## RuNi5Cu2Al8 (space group No. 65)
PET-OMat-S (machine-learned potential) results
volume: 12.5 Å³ per atom

## strontium disilicide (SrSi2) (space group No. 166)
DFT-PBE results
density of states within about 0.2 eV of the Fermi level: 0.212 states/eV per atom
mean Fermi velocity: 4.355 10⁵ m/s

## BaPd2Bi2 (space group No. 123)
rev-vdW-DF2 results
volume: 28.8 Å³ per atom

## CoPd2Fe (space group P2/m)
DFT-PBEsol results
volume: 13.0 Å³ per atom

## magnesium metasilicate (MgSiO3) (space group No. 12), uniaxial [010] strain of +1.5%
DFT-PBEsol results
electron effective mass: 0.42 electron masses

## TiPd (space group No. 166)
DFT-r2SCAN results
remark: doubtful
density of states within about 0.2 eV of the Fermi level: 1.183 states/eV per atom

## AlGa3P4 (space group P-43m)
HSE06@PBE results
computed band gap: 2.26 eV

## KYSn2O6 (space group P4/mmm)
DFT-PBEsol results
lattice constant a: 4.011 Å
lattice constant c: 8.105 Å
density: 5.877 g/cm³
mean distance to the nearest neighbour: 2.169 Å

## Pt2AuAg (space group P2/m), -0.75% biaxial strain in the (001) plane
DFT-PBEsol results
density of states within about 0.2 eV of the Fermi level: 0.471 states/eV per atom
energy relative to the unstrained cell: 1.995 meV/atom
mean in-plane stress, positive in tension: -2.839 GPa

## ordered Hf0.5Ti0.5Se2 (space group No. 11), P21/m ordered phase, 50% dissimilar pairs
SevenNet-0 (machine-learned potential) results
formation energy: -1.13 eV per atom

## ZnCdGaSc3O8 (space group No. 160)
MACE-MPA-0 (machine-learned potential) results
formation energy: -2.70 eV per atom

## GaPSe4 (space group I-4)
revPBE+D3(BJ) results
remark: doubtful: it relaxed to a cell whose proportions differ from the given one's by over 8%
hole mass (harmonic mean over directions): 0.537 m_e

## Ga2AlP2Sb (space group No. 156)
DFT-r2SCAN results
formation energy: -0.40 eV per atom

## ordered MoS1.75Se0.25 (space group No. 156), under biaxial strain of -4.5% in the (0001) plane
PBE+D3(BJ) results
strain normal to the (0001) plane: 1.688 %

## Ti4N4SO (space group Cm)
DFT-HSE06 results
computed band gap: 2.71 eV

## face-centered cubic gold
DFT (LDA) results
volume: 16.8 Å³ per atom
lab value: volume 16.96 Å³/atom (diffraction)

## rock-salt SnSe (space group Fm-3m)
DFT-PBE results
bulk modulus: 49 GPa
lab value: SnSe (alpha-SnSe, GeS type, orthorhombic Pnma): bulk modulus 31.1 GPa (synchrotron powder XRD in DAC)

## Hf5CN4 (space group No. 166), under biaxial strain of -3.6% in the (0001) plane
DFT-PBEsol results
strain normal to the (0001) plane: 3.075 %

## perovskite gadolinium scandium oxide, +3% strain along the [100] axis, no transverse cell relaxation
DFT-PBE results
magnetic moment: 1.40 μB per atom

## molybdenum(IV) selenide (MoSe2), sheet
PBE+rVV10L results
remark: doubtful: it includes the strain energy of another functional's geometry
formation energy: -0.50 eV per atom

## InAlPAs (space group Pmm2), +2% uniaxial strain along [100], other dimensions held
DFT-PBE results
electron effective mass: 0.10 electron masses

## platinum(IV) selenide (PtSe2), sheet
DFT-PBEsol results
remark: without LO-TO splitting
highest zone-center phonon: 230 cm⁻¹

## In2GaAs2Sb (space group No. 156), strained +3.6% in shear between [1-100] and [0001]
DFT (LDA) results
computed band gap: 0.00 eV

## BaSr2Ti3O9 (space group No. 164), under biaxial strain of -2% in the (0001) plane
DFT-PBE results
volume: 12.2 Å³ per atom

## NaV2S4 (space group P2/m)
DFT-PBEsol results
density of states within about 0.2 eV of the Fermi level: 0.564 states/eV per atom
largest spin moment on one atom: 0.001 μB

## MgAs2O6 (space group No. 65)
DFT-PBEsol results
density: 5.099 g/cm³
mean distance to the nearest neighbour: 1.819 Å
lattice constant a: 6.153 Å
lattice constant b: 6.540 Å
lattice constant c: 8.745 Å

## PbSiCTe (space group No. 160), at 2 GPa
HSE06@PBE results
computed band gap: 0.50 eV

## CuAl3 (space group No. 123)
EAM (force field) results
shear modulus (Hill average): 61.05 GPa
Young's modulus (Hill average): 161.3 GPa
energy relative to the Cmmm structure: -41.77 meV/atom
Poisson's ratio (Hill average): 0.321
longitudinal speed of sound in a polycrystal: 7.367 km/s
transverse speed of sound in a polycrystal: 3.782 km/s

## carbon dioxide (CO2) (space group No. 136)
DFT-PBEsol results
energy relative to the P6222 structure: 745.4 meV/atom

## ScInGa2O6 (space group R3), R3 order with 50% unlike pairs
revTPSS results
remark: doubtful: it includes the strain energy of another functional's geometry
formation energy: -2.19 eV per atom

## ordered InSe0.5S0.5 (space group No. 164), under biaxial strain of +0.5% in the (0001) plane
PBEsol+D3(BJ) results
electron effective mass: 0.08 electron masses

## Pb2GeSiO8 (space group No. 35), in the Sn2GeSiO8 lattice
B3LYP results
computed smallest direct gap: 2.454 eV